Calculated properties

Q: What does HSE06 give for La$_4$SnSe$_3$ (I4/mmm) (-0.8% uniaxial strain along [100])?
A: The cell volume per atom is 29.9 Å³/atom.

Q: What does GGA-PBEsol give for YAg$_2$Ga$_2$ (Fmmm)?
A: The cell volume per atom is 19.0 Å³/atom.

Task: estimate the r²SCAN result for WTaRh6 (P-6m2).
Answer: crystallographic density D$_x$ 14.34 g/cm³, mean distance to the closest neighbouring atom 2.696 Å, length of lattice vector a 5.481 Å, c lattice constant 4.373 Å and average of the 12 shortest interatomic distances from the Ta site 2.727 Å

Q: What does B3PW91 give for Ga$_2$Se$_2$Te (I4$_1$md) (-1% uniaxial strain along [001])?
A: The theoretical minimum vertical band gap is 2.991 eV.

Q: What does optB88-vdW give for HfPt$_6$Si$_4$ (P$\bar{6}$m2)?
A: The E$_f$ is -0.66 eV atom⁻¹.

Q: What does TM give for Fe$_3$Ga (Immm) (+1% uniaxial strain along [010])?
A: The average DOS within approximately ±0.2 eV of the Fermi level is 0.542 states/eV per atom, the Fermi velocity averaged over the Fermi surface is 3.970 10⁵ m/s, the spin polarisation near the Fermi level is -20.05 % and the maximum spin magnetic moment on a single atom is 2.426 μB.
As measured, unstrained Fe3Ga (Fm-3m) has an ordered moment of 1.7 μB (for Fe).

Q: What does optB86b-vdW give for LiIn$_3$As$_2$Te$_2$ (P$\bar{4}$m2)?
A: The hole effective mass m$_h$* harmonically averaged over directions is 0.118 mₑ.

Q: What does LDA give for MoSnS$_3$Se (C2/m)?
A: The average DOS within approximately ±0.4 eV of the Fermi level is 0.504 states/eV per atom.

Q: What does GGA-PBEsol give for Rb$_2$CaThSe$_4$ (P2/m)?
A: The E$_f$ is -1.67 eV atom⁻¹.

Task: estimate the PET-OMAD-S (machine-learned potential) result for InAl$_3$N$_2$As$_2$ (P3m1) (on the lattice of GaAl3N2As2) (remark: without LO-TO splitting).
Answer: highest optical phonon frequency at Γ 702 cm^-1

Task: estimate the PET-OMat-S (machine-learned potential) result for NaSrP (R$\bar{3}$m).
Answer: bulk modulus K 31 GPa

Q: What does LDA (VWN) give for Ba2Au2Sn (Immm) (+1.5% biaxial strain in the (100) plane)?
A: The average DOS within approximately ±0.2 eV of the Fermi level is 0.379 states/eV per atom.

Q: What does LDA give for LuAl$_2$N$_3$ (Imm2)?
A: The hole effective mass m$_h$* harmonically averaged over directions is 1.567 mₑ.

Q: What does PET-MAD-S 1.6 (machine-learned potential) give for SrAu$_4$P$_2$ (R$\bar{3}$m)?
A: The bulk modulus K is 75 GPa.

Q: What does HISS give for Pd$_5$PtAg$_2$ (P2/m)?
A: The cell volume per atom is 15.5 Å³/atom.

Q: What does GFN1-xTB (tight binding) give for SnC$_5$Si$_2$ (I$\bar{4}$)?
A: The v$_t$ (polycrystal) is 5.531 km s⁻¹ and the elastic Debye temperature θ$_D$ is 847.1 K.

Q: What does r²SCAN give for Al$_2$PSb (R3m) (-3% biaxial strain in the (10-10) plane)?
A: The cell volume per atom is 23.8 Å³/atom.

Q: What does SG4 give for LuIn$_2$S$_4$ (Imma)?
A: The E$_f$ is -0.95 eV atom⁻¹.

Q: What does LDA give for rock-salt gallium mononitride (-3% biaxial strain in the (111) plane, other dimensions held)?
A: The total energy per atom referenced to zero strain is 39.67 meV/atom and the average in-plane normal stress (+ tensile, − compressive) is -24.23 GPa.

Task: estimate the PET-MAD-S 1.6+D3(BJ) (machine-learned potential) result for ZnAl$_2$SnN$_4$ (Pm).
Answer: cell volume per atom 11.8 Å³/atom

Task: estimate the GGA-PBEsol result for CaTiN2 (R-3m).
Answer: bulk modulus K 192 GPa

Task: estimate the rev-vdW-DF2 result for TlHSe (I4mm).
Answer: E$_f$ -0.10 eV atom⁻¹

Task: estimate the r²SCAN result for Au$_8$SF$_6$ (R$\bar{3}$).
Answer: crystallographic density D$_x$ 11.74 g/cm³, mean distance to the closest neighbouring atom 2.164 Å, length of lattice vector a 9.261 Å and average distance from the Au site to its first coordination shell 2.275 Å

Q: What does r²SCAN give for germanium (Cmcm)?
A: The cell volume per atom is 22.8 Å³/atom.
When Ge (Fd-3m) is measured, the volume is 22.63 Å³/atom (298 K, diffraction).

Task: estimate the GGA-PBEsol result for Ir$_2$AgAuSn$_8$ (I4/mmm) (+6.75% shear strain between [001] and [100]).
Answer: frequency of the lowest Γ-point optical mode (negative values denote imaginary frequencies) 54.22 cm^-1

Task: estimate the HSE06 result for potassium azide (R$\bar{3}$m).
Answer: theoretical bandgap 5.39 eV

Task: estimate the r²SCAN result for BaZn$_2$AlGe (Fmm2).
Answer: cell volume per atom 22.0 Å³/atom

Task: estimate the r2SCAN+D3(BJ) result for InSb3SeTe5 (R3m).
Answer: crystallographic density D$_x$ 6.335 g/cm³, mean distance to the closest neighbouring atom 2.975 Å, length of lattice vector a 4.232 Å, c lattice constant 60.69 Å and average of the 6 shortest interatomic distances from the In site 2.926 Å

Q: What does r2SCAN+D3(BJ)-ATM give for V$_5$Mo (P$\bar{3}$m1) (-1.2% biaxial strain in the (0001) plane)?
A: The cell volume per atom is 13.4 Å³/atom.

Task: estimate the GGA-PBEsol result for CdHgS2 (R3m) (at 6 GPa).
Answer: frequency of the lowest Γ-point optical mode (negative values denote imaginary frequencies) 10.82 cm^-1

Q: What does GGA-PBEsol give for BaSrMg2 (P4/mmm)?
A: The crystallographic density D$_x$ is 3.058 g/cm³, the mean distance to the closest neighbouring atom is 3.641 Å, the length of lattice vector a is 5.989 Å, the c lattice constant is 4.142 Å, the average bond length from Ba to its 8 closest atoms is 3.641 Å and the average bond length from Sr to its 8 closest atoms is 3.641 Å.

Task: estimate the MACE-MPA-0 (machine-learned potential) result for SrTiPt$_2$Al (I$\bar{4}$m2).
Answer: C$_{44}$ 33.57 GPa, polycrystalline Poisson's ratio ν (Hill average) 0.344, longitudinal wave speed c$_L$ in a polycrystal 3.690 km s⁻¹, v$_t$ (polycrystal) 1.801 km s⁻¹ and elastic Debye temperature θ$_D$ 219.8 K